Simulation summary

Within HSE, Ir3Rh3Al2 in #47 is found to have a computed E_gap of 0.0 eV. Within LDA, the (101) surface of Co4Zn in I4/m (8.9 Å film) (remark: doubtful: it includes the strain energy of another functional's geometry) is found to have a surface energy σ of 3.5 J/m². The (100) facet of Zn6S5Se in #5 (5.7 Å thin film) was studied in HSE12, where its computed E_gap equals 3.7 eV. Within EAM (force field), Ni5Co3Cu3 in #8 is found to have a S-wave velocity of the polycrystalline material of 2.894 km s⁻¹ and a θ_D from the mean sound velocity of 430.6 K. Within GGA-PBEsol, the (010) surface of Ag2SnSe3 in Cmc21 (3.7 Å film) is found to have a surface energy σ of 0.3 J/m². NpFe2Si2 in #139 was studied in r²SCAN (remark: doubtful: it relaxed to a cell whose proportions differ from the given one's by over 8%), where its volume equals 16 Å3/atom. Within optPBE-vdW, the (100) facet of CdZnSe2 in #31 (8.2 Å thin film) is found to have a computed minimum direct band gap of 1.609 eV. In the lab, bulk CdZnSe2 (alloy, F-43m) shows a band gap of 2.1 eV (experimental value quoted from Adachi's 2009 compilation). Within LDA, TiMoS3Se in R3m is found to have a mean density of states in a window of roughly ±0.4 eV centred on E_F of 0.345 states/eV per atom. A neutral Cr-on-Al antisite in Ti4CrAlN2 in P-6m2 (32-atom cell) was studied in GGA-PBEsol, where its mean radial shift ⟨Δr⟩ of the defect's first neighbours (negative if inward) equals -0.001 angstrom and its maximum change in position of a host atom equals 0.009 angstrom. Within GGA-PBEsol, Ga2SiTe in #122 is found to have a directionally averaged hole effective mass (harmonic mean) of 0.130 mₑ, a G_Hill of 31.46 GPa, a Young's modulus (Voigt–Reuss–Hill average) of 79.68 GPa, an elastic modulus C11 of 85.38 GPa, an elastic modulus C12 of 42.73 GPa and an elastic modulus C13 of 41.52 GPa. Within WC, the (0001) surface of Pt3In in P63/mmc (6.9 Å film) is found to have a workfunction of 5.2 eV. The (010) facet of Ba2ZnNAs in #11 (8.3 Å thin film) was studied in BEEF-vdW (remark: doubtful: it includes the strain energy of another functional's geometry), where its surface energy σ equals 0.7 J/m². Within rVV10, NpSeO5 in #11 is found to have a mean spacing of neighbouring layers of 5.327 angstrom. A neutral Au vacancy in CaAuZn2Ge in I4mm (25-atom cell) was studied in WC, where its mean density of states in a window of roughly ±0.4 eV centred on E_F equals 0.352 states/eV per atom. Within r²SCAN, the (010) facet of Ca3Al2Si2 in #71 (8.9 Å thin film) is found to have a workfunction of 3.4 eV. The (11-20) surface of Nb4InB2P in P-6m2 (6.5 Å film) was studied in SG4 (remark: doubtful: it includes the strain energy of another functional's geometry), where its surface energy σ equals 3.0 J/m².